Computed values

| Compound | Symmetry | Functional | Maximum fraction of atoms other than O and H dissolved or released as gas at pH 7 between −0.7 and 0.7 V [%] | Volume of O-bearing solid corrosion products normalised to the parent volume where the parent is least stable in the −0.7 to 0.7 V window at pH 7 | Highest energy above the Pourbaix hull at pH 7 for potentials from −0.7 to 0.7 V [eV per atom] |
|---|---|---|---|---|---|
| RhSbSe | Pmn21 | a Pourbaix diagram (r2SCAN+D4, with tabulated energies of ions and oxides) | 33 | 1.1 | 0.38 |
| AgPbAuTeSe | Cmc21 | a Pourbaix diagram (r2SCAN+rVV10, with tabulated energies of ions and oxides) | 40 | 0.0 | 0.54 |
| La4O4Se3 | P-1 | a Pourbaix diagram (r2SCAN+rVV10, with tabulated energies of ions and oxides) | 100 | 0.0 | 0.54 |
| LaSe2 | P21/c | a Pourbaix diagram (r2SCAN+rVV10, with tabulated energies of ions and oxides) | 100 | 0.0 | 1.13 |
| orthorhombic Sb2Se3 | - | a Pourbaix diagram (r2SCAN+D4, with tabulated energies of ions and oxides) | 100 | 0.0 | 1.10 |